Computed values

Crystal, Symmetry, Theory, Remark, Result, experimental value
cubic copper nitride (Cu3N), No. 221, the RPA on formation and cohesion (on PBEsol's orbitals), -, formation energy by the RPA 0.28 eV per atom; cohesive energy by the RPA 3.34 eV per atom, "formation enthalpy = 17.7 kcal/mol, or 0.192 eV/atom"
NbNiB, Cmcm, the RPA on formation and cohesion (on PBEsol's orbitals), -, formation energy by the RPA -0.59 eV per atom, -
CsCl-type LaIn, -, the RPA on formation and cohesion (on PBEsol's orbitals), from fcc In, formation energy by the RPA -0.56 eV per atom, -
orthorhombic barium zinc phosphide (Ba2ZnP2), No. 72, the RPA on formation and cohesion (on PBEsol's orbitals), -, formation energy by the RPA -1.06 eV per atom; cohesive energy by the RPA 3.33 eV per atom, -
tetragonal potassium cadmium antimonide (KCdSb), No. 129, the RPA on formation and cohesion (on PBEsol's orbitals), -, formation energy by the RPA -0.46 eV per atom; cohesive energy by the RPA 1.95 eV per atom, -
Heusler MgNi2In, Fm-3m, the RPA on formation and cohesion (on PBEsol's orbitals), from fcc In, formation energy by the RPA -0.22 eV per atom, -
A-type La2O3, -, the RPA on formation and cohesion (on PBEsol's orbitals), -, formation energy by the RPA -3.56 eV per atom, "formation enthalpy = -428.7 kcal/mol (hexagonal, 298.15 K)"
tetragonal strontium calcium arsenide (SrCaAs), No. 139, the RPA on formation and cohesion (on PBEsol's orbitals), -, formation energy by the RPA -1.06 eV per atom; cohesive energy by the RPA 3.01 eV per atom, -
ZrPt, Pm-3m, the RPA on formation and cohesion (on PBEsol's orbitals), from hcp Zr, formation energy by the RPA -0.95 eV per atom, ZrPt (Cmcm): formation enthalpy = -190 kJ/mol
tetragonal Zr4TcB2As, No. 140, the RPA on formation and cohesion (on PBEsol's orbitals), from hcp Zr and grey As, formation energy by the RPA -0.89 eV per atom, -
triclinic ClF3, No. 2, the RPA on formation and cohesion (on PBEsol's orbitals), -, formation energy by the RPA -0.44 eV per atom; cohesive energy by the RPA 1.14 eV per atom, -
tetragonal KN3, I4/mcm, the RPA on formation and cohesion (on r²SCAN's orbitals), -, formation energy by the RPA -0.02 eV per atom, formation enthalpy = -0.33 kcal/mol
theta-Ni2Si, P63/mmc, the RPA on formation and cohesion (on PBEsol's orbitals), -, formation energy by the RPA -0.41 eV per atom, Ni2Si (Pnma): formation enthalpy = -141 kJ/mol (thermochemical value of Oelsen and Samson-Himmelstjerna)
rhombohedral scandium titanium nitride (ScTiN2), No. 166, the RPA on formation and cohesion (on PBE's orbitals), -, formation energy by the RPA -1.90 eV per atom; cohesive energy by the RPA 6.32 eV per atom, -
trigonal strontium zinc arsenide (SrZn2As2), No. 164, the RPA on formation and cohesion (on PBEsol's orbitals), from grey As, formation energy by the RPA -0.77 eV per atom, -
hexagonal rubidium tin arsenide (RbSnAs), No. 186, the RPA on formation and cohesion (on PBEsol's orbitals), from white Sn, formation energy by the RPA -0.46 eV per atom, -
scheelite-type CaMoO4, No. 88, the RPA on formation and cohesion (on PBEsol's orbitals), -, formation energy by the RPA -2.60 eV per atom; cohesive energy by the RPA 5.52 eV per atom, "formation enthalpy = -1541.4 kJ/mol (single crystal, 298 K)"
cubic molybdenum antimonide (Mo3Sb), No. 223, the RPA on formation and cohesion (on PBEsol's orbitals), -, formation energy by the RPA 0.03 eV per atom; cohesive energy by the RPA 5.45 eV per atom, -
monoclinic lanthanum beryllium oxide (La2Be2O5), No. 15, the RPA on formation and cohesion (on PBEsol's orbitals), -, formation energy by the RPA -3.31 eV per atom, -
monoclinic cobalt phosphide (CoP2), No. 14, the RPA on formation and cohesion (on PBEsol's orbitals), from ferromagnetic hcp Co, formation energy by the RPA -0.52 eV per atom, -
half-Heusler TiNiSn, -, the RPA on formation and cohesion (on PBE's orbitals), -, formation energy by the RPA -0.59 eV per atom; cohesive energy by the RPA 4.41 eV per atom, -
orthorhombic calcium cobalt nickel silicide (Ca2CoNiSi6), No. 38, the RPA on formation and cohesion (on PBEsol's orbitals), from ferromagnetic hcp Co, formation energy by the RPA -0.40 eV per atom, -
trigonal strontium magnesium nitride (SrMg2N2), No. 164, the RPA on formation and cohesion (on PBEsol's orbitals), -, formation energy by the RPA -0.84 eV per atom; cohesive energy by the RPA 3.61 eV per atom, -
gamma-LiAlO2, -, the RPA on formation and cohesion (on PBEsol's orbitals), -, formation energy by the RPA -2.98 eV per atom; cohesive energy by the RPA 5.35 eV per atom, "formation enthalpy = -1188.7 kJ/mol (γ, 298.15 K, solution calorimetry)"
monoclinic Li4Ga3H12(BH4), No. 8, the RPA on formation and cohesion (on PBEsol's orbitals), -, formation energy by the RPA -0.16 eV per atom; cohesive energy by the RPA 2.53 eV per atom, -
trigonal La-Ga-Sn compound LaGaSn, No. 156, the RPA on formation and cohesion (on PBEsol's orbitals), from white Sn, formation energy by the RPA -0.78 eV per atom, -
hexagonal Ba-In-Sn compound BaInSn, No. 187, the RPA on formation and cohesion (on PBEsol's orbitals), from fcc In and white Sn, formation energy by the RPA -0.62 eV per atom, -
cubic palladium tin boride (Pd6Sn2B), No. 225, the RPA on formation and cohesion (on PBEsol's orbitals), from white Sn, formation energy by the RPA -0.49 eV per atom, -
orthorhombic RhAsTe, No. 31, the RPA on formation and cohesion (on PBEsol's orbitals), -, formation energy by the RPA -0.53 eV per atom; cohesive energy by the RPA 3.99 eV per atom, -
orthorhombic copper aluminum sulfide (CuAlS2), No. 65, the RPA on formation and cohesion (on PBEsol's orbitals), -, formation energy by the RPA -0.94 eV per atom; cohesive energy by the RPA 3.89 eV per atom, -
α-LiBO2, -, the RPA on formation and cohesion (on r²SCAN's orbitals), -, formation energy by the RPA -2.59 eV per atom; cohesive energy by the RPA 5.57 eV per atom, formation enthalpy = -1032.2 kJ/mol (298.15 K)
SrGa4, I4/mmm, the RPA on formation and cohesion (on PBEsol's orbitals), -, formation energy by the RPA -0.44 eV per atom; cohesive energy by the RPA 2.86 eV per atom, -